SnSe2 in R-3m by r²SCAN+rVV10 -> crystallographic density Dx 5.718 g/cm3, mean nearest-neighbor separation 2.711 Å, length of lattice vector a 3.824 Å, c 19.03 Å, ⟨d⟩ from the Sn site to its 6 NNs 2.711 Å; vs measured: SnSe2 (trigonal, P-3m1): density 6.01 g/cm³
Ba2ScTaO6 in C2/m by hybrid DFT (HSE06) -> crystallographic density Dx 7.115 g/cm3, mean nearest-neighbor separation 2.189 Å, length of lattice vector a 10.08 Å, unit cell dimension b 5.817 Å, c 5.818 Å, angle β between the conventional lattice vectors a and c 125.3 deg
WSn3S2Se3 in P3m1 by r²SCAN+rVV10 -> crystallographic density Dx 6.446 g/cm3, mean nearest-neighbor separation 2.592 Å, length of lattice vector a 3.603 Å, c 19.27 Å, ⟨d⟩ from the W site to its 3 NNs 2.508 Å
NiSi in Pmmn by DFT (r2SCAN) -> crystallographic density Dx 6.426 g/cm3, mean nearest-neighbor separation 2.351 Å, length of lattice vector a 2.669 Å, unit cell dimension b 4.248 Å, c 3.956 Å, ⟨d⟩ from the Si site to its 12 NNs 2.523 Å; vs measured: a = 3.027 Å (powder XRD, on the paper's own axes); NiSi (orthorhombic, Pnma): density 5.92 g/cm³ (theoretical density)
SnCd4Te5 in Immm by DFT (r2SCAN) -> crystallographic density Dx 6.969 g/cm3, mean nearest-neighbor separation 3.041 Å, length of lattice vector a 4.336 Å, unit cell dimension b 6.128 Å, c 21.64 Å, ⟨d⟩ from the Cd site to its 6 NNs 3.056 Å
VTiO3 in R3c by DFT (r2SCAN) (remark: not the ground state) -> crystallographic density Dx 4.717 g/cm3, mean nearest-neighbor separation 1.938 Å, length of lattice vector a 5.037 Å, c 14.12 Å, average distance between V and its 6 nearest neighbours 2.066 Å, average distance between Ti and its 6 nearest neighbours 2.020 Å
TiZnF6 in Fm-3m, under biaxial strain of -1.5% in the (001) plane by DFT (r2SCAN) -> crystallographic density Dx 3.313 g/cm3, mean nearest-neighbor separation 1.872 Å, shortest F–X distance (X in the first shell) 1.855 Å, distance from fluorine to the furthest atom in its first coordination sphere 2.036 Å, (001) out-of-plane strain 0.646 %
AgTiHf in P4/nmm by DFT (r2SCAN) -> crystallographic density Dx 9.875 g/cm3, mean nearest-neighbor separation 2.890 Å, length of lattice vector a 3.112 Å, c 11.61 Å, ⟨d⟩ from the Ag site to its 13 NNs 3.036 Å
Na2H6PtO6 in P-3 by HSE06+D3 -> crystallographic density Dx 4.338 g/cm3, mean nearest-neighbor separation 1.222 Å, length of lattice vector a 5.779 Å, c 4.541 Å, average distance between Na and its 6 nearest neighbours 2.366 Å; vs measured: a = 5.798 Å
ZnMg2S3 in P63/mcm by DFT (r2SCAN) -> crystallographic density Dx 3.103 g/cm3, mean nearest-neighbor separation 2.368 Å, length of lattice vector a 6.370 Å, c 6.399 Å, average first-shell bond length around the S site 2.246 Å
Cd2Ag4Si2SeS7 in Pm by hybrid DFT (HSE06) -> crystallographic density Dx 4.603 g/cm3, mean nearest-neighbor separation 2.295 Å, length of lattice vector a 6.652 Å, unit cell dimension b 7.716 Å, c 7.140 Å, angle β between the conventional lattice vectors a and c 90.59 deg
SrIrFeB2 in I-4m2 by DFT (r2SCAN) -> crystallographic density Dx 7.684 g/cm3, mean nearest-neighbor separation 2.299 Å, length of lattice vector a 3.800 Å, c 10.69 Å, ⟨d⟩ from the Fe site to its 4 NNs 2.053 Å
ZnAuCsTeSe in C2/m by hybrid DFT (HSE06) -> crystallographic density Dx 5.998 g/cm3, mean nearest-neighbor separation 2.760 Å, length of lattice vector a 14.49 Å, unit cell dimension b 6.588 Å, c 7.007 Å, angle β between the conventional lattice vectors a and c 94.96 deg
Y3BiO4Se2 in Amm2 by hybrid DFT (HSE06) -> crystallographic density Dx 6.543 g/cm3, mean nearest-neighbor separation 2.425 Å, length of lattice vector a 5.407 Å, unit cell dimension b 5.411 Å, c 12.10 Å, average distance between Bi and its 4 nearest neighbours 2.241 Å
NiCoP in P4/nmm by DFT (r2SCAN) -> crystallographic density Dx 7.514 g/cm3, mean nearest-neighbor separation 2.152 Å, length of lattice vector a 3.449 Å, c 5.521 Å, average first-shell bond length around the Ni site 2.132 Å
ScSb3Se4S2 in Pm by r²SCAN+D3(BJ) -> crystallographic density Dx 5.069 g/cm3, mean nearest-neighbor separation 2.622 Å, length of lattice vector a 7.010 Å, unit cell dimension b 3.896 Å, c 9.791 Å, angle β between the conventional lattice vectors a and c 104.5 deg
AlNi in P63/mmc by DFT (r2SCAN) -> crystallographic density Dx 5.151 g/cm3, mean nearest-neighbor separation 2.412 Å, length of lattice vector a 3.575 Å, c 4.990 Å, ⟨d⟩ from the Al site to its 6 NNs 2.412 Å; vs measured: AlNi (Pm-3m): density 5.86 g/cm³
Al2GaScO6 in R3m by DFT (r2SCAN) -> crystallographic density Dx 4.373 g/cm3, mean nearest-neighbor separation 1.914 Å, length of lattice vector a 3.136 Å, c 35.40 Å, ⟨d⟩ from the Sc site to its 6 NNs 2.101 Å
Zr4CN in Cmmm by DFT (r2SCAN) -> crystallographic density Dx 6.501 g/cm3, mean nearest-neighbor separation 2.288 Å, length of lattice vector a 7.702 Å, unit cell dimension b 7.725 Å, c 3.357 Å, ⟨d⟩ from the Zr site to its 3 NNs 2.294 Å
Al4PAs2Sb in R3m by DFT (PBEsol) -> crystallographic density Dx 3.585 g/cm3, mean nearest-neighbor separation 2.454 Å, length of lattice vector a 4.062 Å, c 39.92 Å, ⟨d⟩ from the Al site to its 4 NNs 2.493 Å
ZnAgCu2 in P4mm by DFT (r2SCAN) -> crystallographic density Dx 9.265 g/cm3, mean nearest-neighbor separation 2.538 Å, length of lattice vector a 2.867 Å, c 6.547 Å, average first-shell bond length around the Cu site 2.669 Å
ScZrN2 in R-3m by DFT (r2SCAN) -> crystallographic density Dx 5.822 g/cm3, mean nearest-neighbor separation 2.270 Å, length of lattice vector a 3.211 Å, c 15.74 Å, ⟨d⟩ from the Zr site to its 6 NNs 2.271 Å
IrPtLaGe2 in I-4m2 by DFT (r2SCAN) -> crystallographic density Dx 11.82 g/cm3, mean nearest-neighbor separation 2.656 Å, length of lattice vector a 4.188 Å, c 10.76 Å, ⟨d⟩ from the Pt site to its 4 NNs 2.512 Å
MgAgAsS4 in I-4 by DFT (r2SCAN) -> crystallographic density Dx 3.516 g/cm3, mean nearest-neighbor separation 2.283 Å, length of lattice vector a 5.540 Å, c 10.32 Å, ⟨d⟩ from the Mg site to its 4 NNs 2.465 Å
InCuBaSi2 in I-4m2 by DFT (r2SCAN) -> crystallographic density Dx 5.690 g/cm3, mean nearest-neighbor separation 2.727 Å, length of lattice vector a 4.558 Å, c 10.45 Å, ⟨d⟩ from the In site to its 4 NNs 2.675 Å
In3P2N in Imm2 by DFT (r2SCAN) -> crystallographic density Dx 5.316 g/cm3, mean nearest-neighbor separation 2.306 Å, length of lattice vector a 3.954 Å, unit cell dimension b 11.96 Å, c 5.557 Å, ⟨d⟩ from the N site to its 4 NNs 2.220 Å
HfTiSe4 in Pmn21 by DFT (r2SCAN) -> crystallographic density Dx 5.928 g/cm3, mean nearest-neighbor separation 2.483 Å, length of lattice vector a 5.185 Å, unit cell dimension b 5.276 Å, c 11.11 Å
KNaMgZnP2 in Pmm2 by DFT (r2SCAN) -> crystallographic density Dx 2.677 g/cm3, mean nearest-neighbor separation 2.756 Å, average distance between Mg and its 4 nearest neighbours 2.553 Å, average distance between Zn and its 4 nearest neighbours 2.553 Å
NbZrSi2As2 in P4mm by DFT (r2SCAN) -> crystallographic density Dx 6.305 g/cm3, mean nearest-neighbor separation 2.651 Å, length of lattice vector a 3.551 Å, c 8.147 Å, ⟨d⟩ from the Zr site to its 9 NNs 2.792 Å
AuRb5I4 in I4/mmm by DFT (r2SCAN) -> crystallographic density Dx 3.817 g/cm3, mean nearest-neighbor separation 3.618 Å, length of lattice vector a 5.188 Å, c 36.59 Å, ⟨d⟩ from the Rb site to its 6 NNs 3.666 Å
V2ZrC in Cmcm by DFT (r2SCAN) -> crystallographic density Dx 6.639 g/cm3, mean nearest-neighbor separation 2.279 Å, length of lattice vector a 3.171 Å, unit cell dimension b 9.246 Å, c 6.999 Å, ⟨d⟩ from the Zr site to its 15 NNs 2.866 Å
CoRhBaP2 in I-4m2 by DFT (r2SCAN) -> crystallographic density Dx 6.393 g/cm3, mean nearest-neighbor separation 2.493 Å, length of lattice vector a 3.832 Å, c 12.77 Å, ⟨d⟩ from the P site to its 4 NNs 2.281 Å